Simulation summary

Task: estimate the DFT (PBE) result for CaMg2Sb2 (P-3m1, trigonal) (+2.4% strain along the [1-100] axis, no transverse cell relaxation) (remark: doubtful).
Answer: static dielectric constant κ 18.4

Task: estimate the r2SCAN meta-GGA result for VTi3Si2Ge2 (Pm, monoclinic) ((010) in-plane biaxial strain of -2.4%).
Answer: maximum first-shell bond length around germanium 2.855 angstrom and (010) out-of-plane strain 1.967 %

Q: What does rev-vdW-DF2 give for WMoTe4 (P-6m2, hexagonal) ((0001) in-plane biaxial strain of +4.5%)?
A: The a is 3.694 angstrom, the unit-cell parameter c is 13.78 angstrom, the mass density is 8.059 g cm⁻³, the mean NN distance is 2.766 angstrom, the minimum distance from W to its nearest neighbors is 2.768 angstrom and the maximum first-shell bond length around tungsten is 2.768 angstrom.

Task: estimate the rev-vdW-DF2 result for Hf2SSe3 (P3m1) (-2% biaxial strain in the (0001) plane).
Answer: average volume per atom 23.7 Å3/atom

Q: What does DFT (PBE) give for wurtzite InSb (P63mc, hexagonal) (0.5 GPa) (remark: doubtful)?
A: The Hill shear modulus is 17.40 GPa, the Hill-averaged Young's modulus is 45.43 GPa, the C11 is 63.03 GPa, the C12 is 32.23 GPa, the C13 is 20.34 GPa and the C33 is 78.98 GPa.
In experiments on InSb (F-43m) at ambient pressure, the shear modulus is 23 GPa (isotropic average). In experiments on InSb (zincblende, F-43m) at ambient pressure, the Young's modulus is 61.9 GPa (isotropic polycrystal average).

Task: estimate the PBEsol+D3 result for LiCaAlP2 (Pmmm, orthorhombic) ((001) in-plane biaxial strain of -1.5%).
Answer: density of electronic states g(E) within roughly 0.2 eV on either side of the Fermi level 0.497 states/eV per atom

Task: estimate the HSE06 hybrid DFT result for MoSSe (P-3m1, trigonal).
Answer: computed bandgap energy 1.07 eV
As measured, MoSSe (P3m1) has a band gap of 1.96 eV (film, 1 layer, 13 K, scanning tunnelling spectroscopy).

Q: What does DFT-LDA give for cubic antiperovskite Ba3NSb (remark: without LO-TO splitting)?
A: The highest optical phonon frequency at Γ is 119 cm^-1.